Computed values

Q: What does HSE03 give for the lutetium cobalt arsenide LuCo<sub>2</sub>As<sub>2</sub> [I4/mmm]?
A: The total magnetic moment per atom is 0.38 Bohr magnetons per atom.

Q: What does PBE0@PBE give for intermetallic CsAu [Pm-3m] (pressurized to 2 GPa)?
A: The theoretical lowest direct bandgap is 1.815 eV.

Q: What does r2SCAN give for CoRbC<sub>4</sub>O<sub>4</sub> [I-4]?
A: The formation energy from the elements is -0.91 eV atom⁻¹.

Q: What does HSE06+D3(BJ) give for C4H5NO4S [P-1] (remark: doubtful)?
A: The hole effective mass (harmonic mean over directions) is 7.627 m_0.

Task: estimate the r²SCAN+D3(BJ) result for In<sub>3</sub>B<sub>3</sub>N<sub>4</sub>P<sub>2</sub> [Amm2].
Answer: average DOS within approximately ±0.4 eV of the Fermi level 0.167 states/eV per atom

Task: estimate the TM result for intermetallic Pt<sub>5</sub>Au [Cmmm].
Answer: formation energy from the elements 0.04 eV atom⁻¹

Task: estimate the SCAN result for L12 Pt3Ag [Pm-3m].
Answer: Fermi velocity averaged over the Fermi surface 4.225 10⁵ m/s

Q: What does PBEsol give for intermetallic HfPdCoGa [F-43m]?
A: The c<sub>12</sub> is 173.0 GPa, the c<sub>44</sub> is 53.26 GPa, the maximum local spin moment is 0.300 μ_B, the ν<sub>H</sub> is 0.430, the polycrystalline longitudinal elastic wave velocity v<sub>l</sub> is 4.262 km/s and the aggregate shear-wave velocity V<sub>S</sub> is 1.489 km/s.

Task: estimate the GW (G0W0@HSE06) result for ordered Hf<sub>0.5</sub>Zr<sub>0.25</sub>Ti<sub>0.25</sub>O<sub>2</sub> [C2/m] ((001) in-plane biaxial strain of +1%).
Answer: theoretical lowest direct bandgap 4.639 eV

Q: What does r2SCAN give for GeCPb<sub>6</sub> [Cmm2]?
A: The formation energy from the elements is 0.40 eV atom⁻¹.

Measurements on IrNb (P4/mmm) find a volume of 15.65 Å³/atom (diffraction).
Q: What does r2SCAN give for L10 IrNb?
A: The atomic volume is 15.9 Å³/atom.

Q: What does HSE06 give for ordered Mg<sub>0.5</sub>Zn<sub>0.5</sub>GaAlO<sub>4</sub> [Imm2]?
A: The theoretical lowest direct bandgap is 5.476 eV and the 50th-percentile optical transition energy is 13.57 eV.

Q: What does HSE06 give for Ge<sub>4</sub>SiC<sub>3</sub> [P-6m2]?
A: The theoretical energy gap is 0.67 eV.

Task: estimate the MACE-MPA-0 (machine-learned potential) result for intermetallic Ni<sub>8</sub>FeCo [Cmmm].
Answer: atomic volume 11.0 Å³/atom

Experiment gives Al2Te3 (phase not stated) a formation enthalpy of -78 kcal/mol (298 K, combustion microbomb calorimetry).
Task: estimate the vdW-DF2 result for the aluminum telluride Al<sub>2</sub>Te<sub>3</sub> [I4<sub>1</sub>md].
Answer: formation energy from the elements -0.55 eV atom⁻¹

Q: What does SevenNet-l3i5+D3(BJ) (machine-learned potential) give for C<sub>14</sub>H<sub>20</sub>CuF<sub>12</sub>N<sub>2</sub>O<sub>2</sub> [P2/c]?
A: The formation energy from the elements is -0.72 eV atom⁻¹.

Task: estimate the PBEsol result for moganite (SiO<sub>2</sub>) (uniaxial strain ε = +1.5% along [100]).
Answer: strain energy 0.318 meV/atom and applied uniaxial stress (σ > 0 for tension) 0.981 GPa

Task: estimate the PBEsol result for SnBa<sub>2</sub>O<sub>2</sub>S<sub>2</sub> [P2<sub>1</sub>/m].
Answer: atomic volume 22.7 Å³/atom

Task: estimate the MACE-MPA-0 (machine-learned potential) result for intermetallic SrAg<sub>3</sub> [P6<sub>3</sub>/mmc].
Answer: arithmetic mean of the Voigt and Reuss shear moduli 12.50 GPa, Young's modulus (Voigt–Reuss–Hill average) 32.90 GPa, relative energy vs. the R-3m polymorph -12.07 meV/atom, ν<sub>H</sub> 0.317, polycrystalline longitudinal elastic wave velocity v<sub>l</sub> 2.632 km/s and aggregate shear-wave velocity V<sub>S</sub> 1.364 km/s

Experiment gives In7Te10 (R32) at ambient pressure a volume of 35.52 Å³/atom (diffraction).
Task: estimate the PBEsol result for the indium telluride In<sub>7</sub>Te<sub>10</sub> [R32] (pressurized to 4.5 GPa).
Answer: atomic volume 30.8 Å³/atom

Task: estimate the MS-PBEl result for ZnNi5 [P-62m] (on the lattice of MgNi5).
Answer: average DOS within approximately ±0.2 eV of the Fermi level 1.051 states/eV per atom, spin polarization near the Fermi level -61.39 % and maximum local spin moment 0.620 μ_B

Q: What does PBEsol give for the lithium barium cobalt hydride LiBaCoH<sub>6</sub> [F-43m]?
A: The lowest zone-centre optic mode frequency (negative when imaginary) is 61.95 cm-1, the average electronic part of the relative permittivity is 4.295, the zero-frequency electronic refractive index (directional average) is 2.072 and the extraordinary minus ordinary refractive index is 0.000.

Q: What does HSE06 give for Ga2B3N3P2 [I-4m2] (at 9 GPa)?
A: The theoretical energy gap is 0.00 eV.

Q: What does SevenNet-0 (machine-learned potential) give for ordered NaMg<sub>0.5</sub>Hg<sub>0.5</sub>F<sub>3</sub> [R3]?
A: The atomic volume is 14.2 Å³/atom.

Q: What does DD-RSH-CAM give for TaBaSbO<sub>6</sub> [P312]?
A: The onset energy of strong light absorption (abs. coeff. 10/μm) is 7.085 eV, the reflectivity R(λ = 589 nm) is 7.914 %, the RI at 589 nm is 1.783, the extinction coefficient at 589 nm is 0.000, the RI at 193 nm is 2.122 and the extinction coefficient at 193 nm is 0.012.

Task: estimate the r²SCAN+D3(BJ)-ATM result for Sc2V3Rh [R-3m].
Answer: average DOS within approximately ±0.2 eV of the Fermi level 1.437 states/eV per atom

Task: estimate the r2SCAN result for Pd<sub>2</sub>NiTi<sub>3</sub>Ge<sub>2</sub>Si [Amm2].
Answer: atomic volume 14.6 Å³/atom

Task: estimate the PBEsol result for the bismuth tantalum oxide BiTaO<sub>4</sub> [P2/c] (constrained to the InTaO<sub>4</sub> lattice).
Answer: bulk elastic modulus 96 GPa

Q: What does LDA give for FeAu [P4/mmm]?
A: The atomic volume is 14.0 Å³/atom.

Task: estimate the LDA result for the potassium gallium bromide KGaBr<sub>6</sub> [P1] (uniaxial strain ε = -3% along [001]) (remark: doubtful: the k-points may have missed a band edge, or a crossing of bands).
Answer: average electron effective mass 3.57 m_0

Task: estimate the PET-OMAD-S (machine-learned potential) result for Al2B5N4As3 [Imm2] (remark: without LO-TO splitting).
Answer: highest phonon wavenumber at q = 0 (without LO–TO splitting) 1045 cm-1

Q: What does LDA give for TlSbF6 [R-3]?
A: The hole effective mass (harmonic mean over directions) is 4.059 m_0, the arithmetic mean of the Voigt and Reuss shear moduli is 14.20 GPa, the Young's modulus (Voigt–Reuss–Hill average) is 37.64 GPa, the relative energy vs. the R-3m polymorph is -17.13 meV/atom and the ν<sub>H</sub> is 0.325.